At the rev-vdW-DF2 level, Ba2InNbO6 (Fm-3m) shows a calculated direct gap E_g,dir of 3.579 eV.
According to DFT-PBE, an isolated sheet of ZrSnS4 has a formation energy per atom of -0.92 eV per atom.
At the DFT-PBEsol level, CsCu2I3 (Cmcm) shows an atomic volume of 34.5 Å³ per atom. As measured, CsCu2I3 (Cmcm) has a volume of 34.94 Å³/atom (diffraction).
According to DFT-PBE, LaScAl2O6 (P-3m1, no. 164) (lattice fixed to that of LaYAl2O6) has an avg. NN distance r_NN of 1.971 Å and a mean bond length between the Sc site and its 6 nearest neighbours of 2.258 Å.
According to PET-OMat-S+D3(BJ) (machine-learned potential), Cd4Al6O12S (I-43m) (-3% uniaxial strain along [111]) has an atomic volume of 15.1 Å³ per atom.
According to MACE-MPA-0 (machine-learned potential), BaCaYPO6 (F-43m, no. 216) (remark: without LO-TO splitting) has a highest-frequency Γ mode without LO–TO splitting of 720 cm^-1.
At the DFT-PBE level, Fe8Cu2Zn3B4 (Cmmm, no. 65) shows a magnetization M of 0.66 Bohr magnetons per atom.
At the DFT-PBEsol level, an isolated sheet of SnPtSe4 (both in-plane lattice constants changed by +1.2%) shows an E_strain of 2.881 meV per atom and an average in-plane stress σ_2D (+ tensile, − compressive) of 1.002 N/m.